## GdLaPd4 in F-43m, -1% biaxial strain in the (001) plane
PBEsol results
magnetization M: 1.2 μ_B/atom

## In2GaN3 in I4/mmm
PET-OMat-S (machine-learned potential) results
elastic stiffness constant C44: 128.6 GPa
Poisson's ratio (Hill): 0.258
polycrystalline P-wave velocity: 6.154 km/s
v_t (polycrystal): 3.514 km/s
Debye temperature (elastic): 506.3 K

## cubic H2Lu
r2SCAN results
elastic stiffness constant C44: 86.87 GPa
Poisson's ratio (Hill): 0.209
polycrystalline P-wave velocity: 4.498 km/s
v_t (polycrystal): 2.728 km/s
Debye temperature (elastic): 411.6 K
expt.: Debye temperature 361 K

## AlSc4N5 in I4/m, +1.5% uniaxial strain along [001], other dimensions held
PBEsol results
remark: doubtful: the gap is so narrow that the bands may be inverted
conduction-band effective mass: 0.25 m0

## cubic S2Ti in No. 227
PET-OMAD-S (machine-learned potential) results
lowest zone-center optical phonon frequency (negative if imaginary): 98.68 cm-1

## TiTe2, sheet
PBE results
unit-cell edge length a: 3.750 Å
mean nearest-neighbor separation: 2.781 Å
out-of-plane distance between the outermost atoms: 3.491 Å
distance from tellurium to the closest atom in its first coordination shell: 2.781 Å
maximum distance from Te to its first-shell neighbors: 2.781 Å

## Bi2Sb4Te9, sheet
HSE06@PBE results
electron affinity: 4.2 eV

## hafnium tin sulfide (HfSn3S8) in No. 166
PBE results
volume per atom: 24 Å³/atom

## cubic Br3CsSn in No. 221
HSE06@PBE results
calculated energy gap: 0.8 eV

## S3SeSn2 in No. 156, shear strain of +0.75% between the [11-20] and [1-100] directions
MACE-MPA-0+D3(BJ) (machine-learned potential) results
energy difference ΔE with respect to the unstrained lattice: 0.168 meV/atom
shear stress: 0.307 GPa

## A15 GeTa3 in No. 223
r2SCAN results
DOS near E_F (about ±0.2 eV): 1.003 states/eV per atom

## Ga2GeSb2Se7 in No. 156
r2SCAN+rVV10 results
formation energy per atom: -0.3 eV per atom

## intermetallic FeCoNi2 in No. 216
WC results
magnetization M: 1.4 μ_B/atom

## half-Heusler HfNiSi
PBEsol results
remark: without LO-TO splitting
highest optical phonon frequency at Γ: 310 cm-1

## InTe, sheet
HSE06@PBE results
calculated energy gap: 1.9 eV

## intermetallic CoZn in No. 191, ISPIN = 1
WC results
remark: doubtful: it includes the strain energy of another functional's geometry
energy difference ΔE relative to the calculation started from ferromagnetic (FM) order: 133.2 meV per Co atom

## Mg2AgZn in Fm-3m
r2SCAN results
volume per atom: 18 Å³/atom

## manganese nickel gold antimonide (Mn2NiAuSb2) in No. 160, biaxially strained by -0.5% in the (0001) plane
PBE results
DOS near E_F (about ±0.2 eV): 0.250 states/eV per atom
degree of spin polarisation around E_F: 42.86 %
maximum local spin moment: 4.043 Bohr magnetons
energy difference ΔE with respect to the unstrained lattice: 0.480 meV/atom
mean in-plane stress σ_∥ (positive = tensile): -0.705 GPa

## zinc cadmium mercury selenide (Zn2Cd2HgSe5) in No. 156
PET-MAD-S 1.6 (machine-learned potential) results
volume per atom: 27 Å³/atom

## GeSi in No. 119, +3% strain applied along the [110] axis
PBEsol results
volume per atom: 22 Å³/atom

## SSeSn2 in No. 156
LDA results
calculated energy gap: 0.0 eV

## GeO6Ti2 in No. 21, in the Ti2SnO6 lattice
HSE06 results
calculated smallest valence-to-conduction band gap at the same k-point: 4.686 eV

## tantalum oxide (Ta2O5) in No. 12, biaxially strained by -1% in the (100) plane
optB86b-vdW results
conduction-band effective mass: 0.77 m0

## AgAsBrNi in No. 160
PET-OMat-S (machine-learned potential) results
arithmetic mean of the Voigt and Reuss shear moduli: 12.90 GPa
polycrystalline Young's modulus (Hill): 35.91 GPa
elastic stiffness constant C11: 67.19 GPa
elastic stiffness constant C12: 36.57 GPa
elastic stiffness constant C13: 55.62 GPa
elastic stiffness constant C33: 104.5 GPa

## Cs3BrI2 in I4/mmm, -0.75% biaxial strain in the (001) plane
PBEsol results
calculated energy gap: 3.9 eV

## fluorite-type CoSi2
PBEsol results
DOS near E_F (about ±0.2 eV): 0.342 states/eV per atom
mean Fermi speed: 7.488 10⁵ m/s

## intermetallic FeCo6Pt in No. 123, biaxially strained by +0.75% in the (110) plane
EAM (force field) results
volume per atom: 12 Å³/atom

## delta-NW in No. 187
PBEsol results
DOS near E_F (about ±0.2 eV): 0.485 states/eV per atom
mean Fermi speed: 7.394 10⁵ m/s

## silver tungsten oxide (AgWO3) in No. 221
PBE+U results
remark: doubtful
DOS near E_F (about ±0.2 eV): 0.234 states/eV per atom

## L12 Pd3Ti
PBEsol results
volume per atom: 14 Å³/atom
expt.: volume 13.94 Å³/atom (diffraction)

## AsGa2N in No. 156
PBEsol results
density: 5.709 g/cm^3
mean nearest-neighbor separation: 2.114 Å
unit-cell edge length a: 3.588 Å
unit cell dimension c: 11.91 Å
average distance from the N site to its 4 nearest neighbors: 2.084 Å

## VNb2TaO8 in Cmm2
LAK results
DOS near E_F (about ±0.4 eV): 0.260 states/eV per atom
degree of spin polarisation around E_F: 83.83 %
maximum local spin moment: 2.326 Bohr magnetons